Within hybrid DFT (HSE06), intermetallic VAu2 (Cmcm) (ε_biax = +2.4% in the (010) plane) (remark: doubtful) is found to have an elastic strain energy of 12.91 meV atom⁻¹ and a mean biaxial stress (tension positive) of 4.882 GPa. the gallium aluminum selenide GaAlSe2 (P-6m2) (same cell size and shape as GaAlTe2) was studied in B1WC, where its theoretical energy gap equals 0.94 eV. Within r2SCAN+SOC, the molybdenum oxide MoO3 (P6/mmm) is found to have a mean atomic volume of 10.6 Å3/atom. Measurements on MoO3 (Pnma) find a volume of 12.69 Å³/atom (diffraction). the strontium lanthanum ruthenium oxide SrLa2RuO6 (R-3) was studied in SevenNet-l3i5 (machine-learned potential), where its lowest Γ-point phonon frequency excluding acoustic modes (imaginary reported as negative) equals 109.9 cm⁻¹.